DFT results

PBEsol predicts that Al1 C1 Y3 (Pm-3m) has a volume of 22.6 Å³ per atom.

As measured, LiI (Fm-3m) has a volume of 27.00 Å³/atom (diffraction). CHGNet 0.3.0 (machine-learned potential) predicts that lithium iodide (P63/mmc) has a volume of 32.2 Å³ per atom.

HSE06 predicts that Ir1 La1 (P63/mmc) has a volume of 24.9 Å³ per atom.

HSE06 gives Ag1 Rb1 Te1 (P-6m2) a volume of 35.4 Å³ per atom.

r2SCAN gives Cu1 In1 Mg2 Se4 (I-42m) a volume of 25.4 Å³ per atom.

Experiment gives NbSe2 (P63/mmc) a volume of 21.44 Å³/atom (diffraction). LDA gives 2H-niobium(IV) selenide (P63/mmc) a volume of 20.9 Å³ per atom.

Measurements on unstrained SiC (R3m) find a volume of 10.33 Å³/atom (diffraction). TPSS predicts that carborundum (C2/m) (-2.4% uniaxial strain along [100]) has a volume of 10.7 Å³ per atom.

optPBE-vdW predicts that Al2 Cu2 S3 Se1 (Pm) has a volume of 24.7 Å³ per atom.

PBEsol predicts that Hf3 Rh2 Zr1 (P4/mmm) has a volume of 18.4 Å³ per atom.

HSE06 gives Co2FeSi (Fm-3m) (+0.75% biaxial strain in the (001) plane) a volume of 11.2 Å³ per atom.

GFN1-xTB (tight binding) gives V2TiSiC4 (P3m1) a volume of 11.0 Å³ per atom.

PBEsol gives Ca2BiSbO6 (R-3) a volume of 14.0 Å³ per atom.

TM gives Hf1 O6 Sc2 Zn1 (R-3) a volume of 12.2 Å³ per atom.

vdW-DF2 predicts that Cd3 Mg3 Se5 Te1 (P3m1) (-1.6% uniaxial strain along [0001]) has a volume of 30.9 Å³ per atom.

PBEsol predicts that Mg5ZnO6 (P-3m1) (+1.5% biaxial strain in the (0001) plane) has a volume of 9.6 Å³ per atom.

When TlInTe2 (I4/mcm) is measured, the volume is 32.38 Å³/atom (diffraction). WC predicts that tetragonal TlInTe2 (I4/mcm) has a volume of 31.2 Å³ per atom.

r2SCAN+rVV10 gives V4NiPd (Cmmm) (-3% biaxial strain in the (001) plane) a volume of 12.7 Å³ per atom.

PET-OMat-S (machine-learned potential) gives Hg4 S1 Se1 Te2 (Amm2) a volume of 32.8 Å³ per atom.

r2SCAN+rVV10 gives Au1 Cu1 Ge2 La1 (I-4m2) a volume of 19.4 Å³ per atom.

When As1 Mg1 Na1 (P4/nmm) is measured, the volume is 23.26 Å³/atom (diffraction). HSE06 gives As1 Mg1 Na1 (P4/nmm) a volume of 22.8 Å³ per atom.

PET-MAD-S 1.6 (machine-learned potential) gives La2PdGe (Amm2) a volume of 26.7 Å³ per atom.

HSE06 gives As3 Nb3 P1 Sb2 Ta3 (C2) (at 4 GPa) a volume of 17.8 Å³ per atom.

optB88-vdW gives Ca1 Cu2 Zr1 (P4/mmm) a volume of 19.8 Å³ per atom.

r2SCAN predicts that Se1 Si2 Te1 Zr2 (P4mm) has a volume of 21.1 Å³ per atom.

SevenNet-0+D3(BJ) (machine-learned potential) gives O5 Se1 Ti3 (P31m) a volume of 15.1 Å³ per atom.

r2SCAN gives Ba1 O3 Pd1 (P63mc) (+1.2% uniaxial strain along [11-20]) a volume of 15.2 Å³ per atom.

PET-MAD-S 1.6 (machine-learned potential) gives Ca2 F6 Hg1 (Immm) (-2.4% biaxial strain in the (001) plane) a volume of 13.4 Å³ per atom.

r2SCAN+rVV10 predicts that Cs2 F5 Ni1 (P4/mmm) has a volume of 20.2 Å³ per atom.

OFR2 gives Co1 Cu1 In1 Ti1 (F-43m) a volume of 14.0 Å³ per atom.

LDA predicts that Ga2Al2AsP2Sb (Cmm2) has a volume of 22.4 Å³ per atom.

SCAN+rVV10 gives In2Ga2AlP5 (I-4m2) a volume of 22.1 Å³ per atom.

r2SCAN predicts that Al1 As4 Au1 Ga2 (I-42m) has a volume of 23.1 Å³ per atom.